Computed values

Q: What does PET-MAD-S 1.6 (machine-learned potential) give for C2P4Si (Pn-3m)?
A: The volume is 50.1 Å³/atom.

Task: estimate the r2SCAN result for Ni3C (nickel carbide) (R-3c) (+2% strain applied along the [11-20] axis).
Answer: theoretical band gap 0.00 eV

Task: estimate the PBEsol result for macedonite (lead titanate) (under +0.75% shear between [001] and [100]).
Answer: lowest optical phonon at the zone centre (negative if imaginary) 93.62 cm⁻¹, mean electronic relative permittivity 6.990 and long-wavelength refractive index (mean over directions) 2.644
Experiment gives unstrained PbTiO3 (P4mm) an electronic permittivity of 6.25. Experiment gives unstrained PbTiO3 (tetragonal, P4mm) a refractive index of 2.75 (at 589 nm).

Task: estimate the HSE06 result for Co3Mn4Pt (Im-3m) (remark: doubtful).
Answer: energy of formation -0.27 eV/atom

Task: estimate the DD-r2SCANH result for ordered CdS0.2Te0.8 (R3m).
Answer: theoretical band gap 1.42 eV

Q: What does HSE06 give for Cl6Rb3Y (R-3) (remark: doubtful)?
A: The hole mass (harmonic mean over directions) is 4.745 m_e.

Q: What does r2SCAN+D3(BJ) give for Mg2CdHgS2Se2 (Pmm2) (+3% biaxial strain in the (010) plane)?
A: The volume is 26.2 Å³/atom.

Q: What does HSE06 give for ZnSiO3 (Amm2)?
A: The volume is 13.1 Å³/atom.
In experiments on ZnSiO3 (C2/c), the volume is 11.05 Å³/atom (diffraction).

Q: What does HSE06+BSE give for inverse spinel magnesium gallate (Imma)?
A: The refractive index at 589 nm with excitons is 1.936.
As measured, MgGa2O4 (spinel, Fd-3m) has a refractive index of 1.869 (single crystal, at 800 nm, ellipsometry).

Q: What does HSE06 give for ordered Hg0.2Zn0.8Te (R3m) (under 0.5 GPa) (remark: without LO-TO splitting)?
A: The top optical phonon is 197 cm-1.

Q: What does PBEsol give for Mn7Pd (Im-3m)?
A: The density of states within about 0.2 eV of the Fermi level is 1.627 states/eV per atom, the spin polarisation near the Fermi level is 66.42 %, the elastic constant C11 is 135.1 GPa, the elastic constant C12 is 143.6 GPa, the elastic constant C44 is 120.3 GPa and the largest spin moment on one atom is 2.684 μB.

Task: estimate the r2SCAN result for VSiC2 (Pmn21).
Answer: density of states within about 0.2 eV of the Fermi level 0.616 states/eV per atom

Task: estimate the TM result for FeGa2Te4 (P-42m) (-2.4% uniaxial strain along [001]) (remark: not the ground state).
Answer: net moment 0.57 μB/atom

Task: estimate the r2SCAN result for Ba4O3 (P-43m) (+3.6% biaxial (111) strain at constant perpendicular cell length).
Answer: lowest optical phonon at the zone centre (negative if imaginary) 77.66 cm⁻¹

Q: What does HSEsol give for NbPd2 (I4/mmm)?
A: The density of states within about 0.2 eV of the Fermi level is 0.400 states/eV per atom and the mean Fermi velocity is 5.221 10⁵ m/s.

Task: estimate the Tersoff (force field) result for ordered Ge0.625Si0.375 (Cm) (+2% biaxial (010) strain at constant perpendicular cell length) (remark: without LO-TO splitting).
Answer: top optical phonon 421 cm-1